{"compound": "Ti3WCu2", "space_group": "P4/mmm, No. 123", "method": "PET-MAD-S 1.6 (machine-learned potential)", "volume [Å³/atom]": 14.8}
{"compound": "Ba2SrI6", "space_group": "P-62m, No. 189", "system": "-0.8% uniaxial strain along [11-20]", "method": "HSE", "calculated band gap [eV]": 3.82}
{"compound": "Hg2CdSeTe2", "space_group": "P3m1, No. 156", "system": "on the lattice of Hg2ZnSeTe2", "method": "HSE", "calculated smallest direct gap [eV]": 0.283}
{"compound": "Ti2CoCu", "space_group": "P4/mmm, No. 123", "system": "on the lattice of Ti2CoAu", "method": "HSE", "density of states within about 0.2 eV of the Fermi level [states/eV per atom]": 0.441, "spin polarisation near the Fermi level [%]": 36.94, "largest spin moment on one atom [μB]": 1.772}
{"compound": "GaIn3N2Sb2", "space_group": "Pm, No. 6", "method": "rev-vdW-DF2", "density [g/cm³]": 6.651, "mean distance to the nearest neighbour [Å]": 2.282, "lattice constant a [Å]": 5.876, "lattice constant b [Å]": 3.269, "lattice constant c [Å]": 8.917, "β of the conventional cell [°]": 91.56}
{"compound": "MnSnGe", "space_group": "I4mm", "method": "SCAN+rVV10", "net magnetic moment [μB/atom]": 0.99}
{"compound": "HfSn2TiS8", "space_group": "C2/m, No. 12", "system": "+2.4% biaxial strain in the (001) plane", "method": "optPBE-vdW", "energy relative to the unstrained cell [meV/atom]": 6.858, "mean in-plane stress, positive in tension [GPa]": 1.977}
{"compound": "Ba2IrO4", "space_group": "I4/mmm, No. 139", "system": "+2% biaxial strain in the (001) plane, other dimensions held", "method": "r²SCAN", "mean distance to the nearest neighbour [Å]": 2.237, "shortest distance from O to its first shell of neighbours [Å]": 2.052, "longest distance from O to its first shell of neighbours [Å]": 2.065}
{"compound": "Co5CuAl6", "space_group": "Cmmm", "method": "GGA-PBEsol", "formation energy [eV/atom]": -0.54}
{"compound": "Rb2AgHoF6", "space_group": "P4/mmm, No. 123", "method": "mBEEF", "net magnetic moment [μB/atom]": 0.39}
{"compound": "Ta2TiCo9", "space_group": "R3m", "method": "MACE-MPA-0 (machine-learned potential)", "shear modulus (Hill average) [GPa]": 94.21, "Young's modulus (Hill average) [GPa]": 247.4, "elastic constant C11 [GPa]": 377.9, "elastic constant C12 [GPa]": 172.2, "elastic constant C13 [GPa]": 133.9, "elastic constant C33 [GPa]": 353.8}
{"compound": "HfMo5", "space_group": "Cmmm, No. 65", "method": "r²SCAN", "bulk modulus [GPa]": 234}
{"compound": "Mg2CdSnSe4", "space_group": "Fmmm, No. 69", "method": "r²SCAN", "formation energy [eV/atom]": -0.95}
{"compound": "chalcopyrite silver aluminum sulfide", "system": "at 2 GPa", "lab value": "AgAlS2 (I-42d) at ambient pressure: band gap 3.13 eV (single crystal, room-temperature gap)", "method": "GGA-PBEsol", "calculated smallest direct gap [eV]": 1.918}
{"compound": "Rh4LiGaGe2", "space_group": "P4/mmm, No. 123", "method": "r²SCAN", "density of states within about 0.2 eV of the Fermi level [states/eV per atom]": 0.410}
{"compound": "AuGaSe2", "space_group": "P42/m, No. 84", "method": "TASK", "onset of strong absorption (10 per μm) [eV]": 3.976, "reflectance at 589 nm [%]": 13.49, "refractive index at 589 nm": 2.161, "extinction coefficient at 589 nm": 0.000, "refractive index at 193 nm": 2.640, "extinction coefficient at 193 nm": 1.415}